DFT results

According to HSE06, the (112̄0) face of Cl₆CrNaTl₂ (space group P3̄m1, trigonal) (10.3 Å thick film) has a theoretical bandgap of 3.93 eV.

According to HSE12s, a (0001)-oriented film of Ge₂Ti (thickness ≈ 11 Å) has a theoretical bandgap of 0.00 eV.

At the HSE06 level, the (112̄0) face of CoNiRu₂ (space group R3̄m, rhombohedral) (5.2 Å thick film) shows a theoretical bandgap of 0.00 eV.

According to PBEsol, the (001) face of Co₃Hf₂Si₄ (space group P2₁/c, monoclinic) (4.8 Å thick film) has a theoretical bandgap of 0.00 eV.

At the HSE06 level, the (110) face of AlCu₂Pt (space group F4̄3m, cubic) (8.4 Å thick film) shows a theoretical bandgap of 0.00 eV.

At the r2SCAN level, the (110) surface of LaSO (space group Cmce) (10.7 Å film) shows a theoretical bandgap of 2.21 eV. As measured, LaSO (Cmce) has an optical gap of 2.56 eV (the onset of absorption within the sulphur pairs, at an unstated temperature, by diffuse reflectance, on a powder).

According to HSE06, the (001) face of CrCu₈ (space group I4/mmm, tetragonal) (3.6 Å thick film) has a theoretical bandgap of 0.00 eV.

According to HSE06, Ca₃Si₂SnSr₃ (space group P6̄2c, hexagonal) has a theoretical bandgap of 0.38 eV.

According to N12-SX, the (11-20) surface of InAl3P2Sb2 (space group R3m) (4.2 Å film) has a theoretical bandgap of 2.37 eV.

According to HSEsol, the (100) face of Ca₂MgPt₂ (space group Immm, orthorhombic) (4.3 Å thick film) has a theoretical bandgap of 0.00 eV.

According to vdW-DF3-opt1, O₇Sr₂Ta₂ (space group C2/m, monoclinic) has a theoretical bandgap of 4.49 eV. When O7Sr2Ta2 (Cmcm) is measured, the band gap is 4.5 eV.

According to HSE06, the (100) face of Cl₃KMn (space group P4/mbm, tetragonal) (6.9 Å thick film) (remark: not the ground state) has a theoretical bandgap of 4.44 eV.